orthorhombic Fe2SnPb (Imm2) by DFT-HSE06 -> E_f 0.12 eV per atom
trigonal ZrVBr6 (P-31m), under 4.5 GPa pressure by vdW-DF2 -> mean atomic volume 27.3 A^3/atom
SnGe5 (Imm2), +1.5% biaxial strain in the (010) plane by DFT-HSE06 -> mean atomic volume 25.4 A^3/atom
LaY3O8 (Cm) by vdW-DF-cx (remark: doubtful: it includes the strain energy of another functional's geometry) -> E_f -3.14 eV per atom
monoclinic NiBi2 (C2/m), +2.4% uniaxial deformation along [001], cell otherwise fixed by DFT-PBEsol -> frequency of the lowest Γ-point optical mode (negative values denote imaginary frequencies) 52.28 cm⁻¹
orthorhombic KGeO2H (Cmcm) by DFT-HSE06 -> calculated band gap Eg 5.00 eV
tetragonal LuZrZnCd (I4/mmm) by HSE12s -> density of states within about 0.2 eV of the Fermi energy 0.683 states/eV per atom, polycrystalline shear modulus in the Voigt-Reuss-Hill approximation 30.40 GPa, Hill Young's modulus EH 81.01 GPa, elastic modulus C11 143.1 GPa, elastic modulus C12 27.55 GPa, elastic modulus C13 72.65 GPa
tetragonal Mo2RuNi (P4/mmm) by rMS-RPBEl -> mean atomic volume 13.7 A^3/atom
CuAl2-type Ta2Ni by DFT-r2SCAN -> unit cell dimension a 6.189 Å, lattice constant c 4.841 Å, crystal density 15.07 g/cc, mean NN distance 2.556 Å, average bond length from Ta to its 15 closest atoms 2.982 Å; vs experiment: a = 6.216, c = 4.872 Å (diffraction)
monoclinic ordered TiW0.5Mo0.5C2 (P2/m) by DFT-PBEsol -> elastic-constant Debye temperature TD 773.6 K
CuC2N2S2 (P-1) by r2SCAN+D3(BJ) (remark: not the ground state) -> unit cell dimension a 3.866 Å, b-axis length 5.426 Å, lattice constant c 5.997 Å, crystal density 2.540 g/cc, mean NN distance 1.399 Å; vs experiment: a = 3.916, b = 5.656, c = 6.068 Å (triclinic chain structure, 295 K, synchrotron powder XRD, on the paper's own axes), density 2.356 g/cm³
tetragonal VCo3Ga2 (P4/mmm) by DFT-HSE06 -> compression modulus 222 GPa
tetragonal ordered CdS0.2Te0.8 (I-4) by Stillinger-Weber (force field) -> mean atomic volume 32.0 A^3/atom
TlScF6 (R-3), +2.4% uniaxial strain along [0001] by DFT-r2SCAN -> strain energy Es 0.888 meV/atom, longitudinal stress in uniaxial tension (+) or compression (−) 0.838 GPa
trigonal Cd2ZnTe3 (P3m1) by DFT-HSE06 -> calculated lowest direct bandgap 1.546 eV
Sc2SbBi (P63/mmc), at 1.5 GPa by DFT-HSE06 -> calculated band gap Eg 0.00 eV